Simulation summary

Experiment gives Ce2O2Te (I4/mmm) a volume of 21.38 Å³/atom (diffraction). MACE-MPA-0 (machine-learned potential) gives Ce2O2Te (space group P-3m1) a volume of 21.0 Å³/atom.
DFT-PBEsol gives tetragonal LaYO2Te (space group #107) a volume of 20.1 Å³/atom.
DFT (r2SCAN) predicts that orthorhombic Si7C (space group #25) (+2.4% [010] uniaxial strain) has a volume of 17.5 Å³/atom.
DFT (r2SCAN) gives tetragonal TiZr2 (space group #139) a volume of 21.5 Å³/atom.
DFT (LDA) gives ScInN2 (space group I41/amd) a volume of 11.5 Å³/atom.
PET-OMat-S (machine-learned potential) predicts that rhombohedral Nb2N (space group #166) (under 8 GPa pressure) has a volume of 13.5 Å³/atom.
hybrid DFT (HSE06) predicts that In2Al3As2Sb3 (space group Imm2) has a volume of 28.8 Å³/atom.
optB88-vdW predicts that monoclinic Ba4PtPd (space group #12) has a volume of 45.0 Å³/atom.
hybrid DFT (HSE06) gives Cd3Zn3SeTe5 (space group P3m1) (at 1 GPa) a volume of 30.5 Å³/atom.
Experiment gives unstrained FeB (Pnma) a volume of 8.23 Å³/atom (300 K, diffraction). mBEEF predicts that orthorhombic FeB (space group #63) (under biaxial strain of +2.4% in the (001) plane) has a volume of 8.3 Å³/atom.
AM05 predicts that cubic Co2FePb (space group #225) has a volume of 13.5 Å³/atom.
Measurements on CaF2 (Fm-3m) find a volume of 13.59 Å³/atom (298 K, diffraction). WC gives PbCl2-type CaF2 a volume of 12.1 Å³/atom.
OFR2 gives zinc-blende SiGe (space group F-43m) a volume of 21.1 Å³/atom.
DFT-PBEsol predicts that cubic LaYPd2 (space group #225) has a volume of 22.3 Å³/atom.
As measured, unstrained BaO2 (I4/mmm) has a volume of 16.52 Å³/atom (diffraction). DFT-PBEsol gives tetragonal BaO2 (space group #139) (-1% [100] uniaxial strain) a volume of 16.0 Å³/atom.
PET-MAD-S 1.6 (machine-learned potential) predicts that monoclinic LiVO3 (space group #8) has a volume of 15.1 Å³/atom.